Calculated properties

formula  space group  system  method  result  observed
GdHO  P4/nmm, tetragonal  -  DFT-r2SCAN  maximum local moment m_max 6.85 Bohr magnetons; saturation magnetization 0.00 T; energetic preference for ferromagnetism over the lowest-lying alternative ordering -6 meV per magnetic atom  -
tetragonal FTl  P4/nmm, tetragonal  -  DFT-HSE06  computed E_g^dir 4.14 eV  -
SeSi5  Cmcm, orthorhombic  -  DFT-HSE06  computed E_g^dir 0.60 eV; bandgap calculated with spin–orbit coupling (SOC) 0.59 eV  -
SnSi35C36  P3m1  -  HSE06+D3  E_f -0.3 eV per atom  -
Ag16Cd7PdGe8S32  P1  -  r²SCANh  maximum local moment m_max 0.88 Bohr magnetons; saturation magnetization 0.02 T  -
LuO4Pa  R-3m, rhombohedral  helium interstitial  DFT-r2SCAN  binding energy (BE) of one additional He atom -0.99 eV; change in cell volume induced by one extra helium atom 2.0 Å³; net cell magnetic moment change ΔM for one added He atom 0.00 Bohr magnetons  -
GaO9V3  P63/m, hexagonal  (10-12)-oriented surface  the study of adsorption in HSE06 (starting from r²SCAN's structures)  ΔE_ads(H2O) at the HSE06 level -0.77 eV  -
Al3Mo8N16  P2/m, monoclinic  -  DFT-r2SCAN  E_f -0.5 eV per atom  -
MoNb2O8  Cmcm, orthorhombic  -  r²SCAN+rVV10  bulk modulus B 150 GPa  -
SbO(PO4)  C2/c  -  DFT-HSE06  HSE06 Fermi surface complexity factor for electrons 1; m_e* (HSE06, lightest direction) 0.52 m0; effective mass m* of electrons along the axis of largest mass from the HSE06 hybrid functional 0.71 m0; HSE06 minimum direct CB1–CB2 splitting near the CBM 2.58 eV; assured electron complexity factor (HSE06) 1; assured conduction-band density of states effective mass at the HSE06 level 0.61 m0  -
SnGeTe2  P21/c  -  DFT-r2SCAN  rigidity modulus 12 GPa; Young modulus 30 GPa  -
Ta2N  P-3m1  -  DFT-r2SCAN  mass density 15.58 g/cc; cohesive energy per atom 7.81 eV per atom; DOS at the Fermi level 0.374 per eV per atom  Ta2N (P63/mmc): cohesive energy 7.98 eV per atom (atomization enthalpy at 298 K, thermochemical cycle); Ta2N (hexagonal L'3, P63/mmc): density 15.86 g/cm³ (X-ray density)
AcGaO3  Imma, orthorhombic  -  DFT-r2SCAN  mass density 9.30 g/cc; energy above the lowest-energy combination of other phases -46 meV atom⁻¹; cohesive energy per atom 5.94 eV per atom  -
MoO7Te2  P21/c, monoclinic  -  DFT-r2SCAN  volume 15 Å^3/atom  volume 14.65 Å³/atom (diffraction)
BH2O5P  P1, triclinic  -  the RPA on parting layers (on PBEsol's orbitals, with r²SCAN+D4's spacing and relaxation)  exfoliation energy in the random phase approximation 35.5 meV/Å²  -
PW  I41md, tetragonal  -  DFT-r2SCAN  rigidity modulus 129 GPa; Young modulus 332 GPa  -
TaNi2Te3  P21/m  -  r²SCAN+rVV10  mass density 8.28 g/cc; energy above the lowest-energy combination of other phases 2 meV atom⁻¹; cohesive energy per atom 4.66 eV per atom; DOS at the Fermi level 0.38 per eV per atom  -
stishovite (SiO2)  P42/mnm  interstitial Cu  r²SCAN, against HSE06's band edges  donor level below the CBM 1.67 eV; acceptor transition level relative to the valence band maximum 6.75 eV; deepest defect transition level, from the nearer of the VBM and CBM 2.41 eV  -
HfO48Si23  C2/m, monoclinic  -  r²SCAN0  mass density 4.70 g/cc; energy above the lowest-energy combination of other phases 176 meV atom⁻¹  -
SSbScSr  P4/nmm, tetragonal  -  DFT-r2SCAN  E_f -1.7 eV per atom  -
AsN50Ta29  Cm, monoclinic  (130)-oriented surface  DFT-r2SCAN  surface energy σ 1.6 J/m2  -
ordered Ba2Ge0.5Si0.5  P4/mmm, tetragonal  -  DFT-r2SCAN  magnetic moment 0.0 Bohr magnetons per atom  -
Cu4S3  R-3m, rhombohedral  (0001)-oriented surface  DFT-r2SCAN  surface energy σ 0.3 J/m2  -
I4Nb4Se9  P4/nmm, tetragonal  -  r²SCAN+rVV10  E_f -0.7 eV per atom  -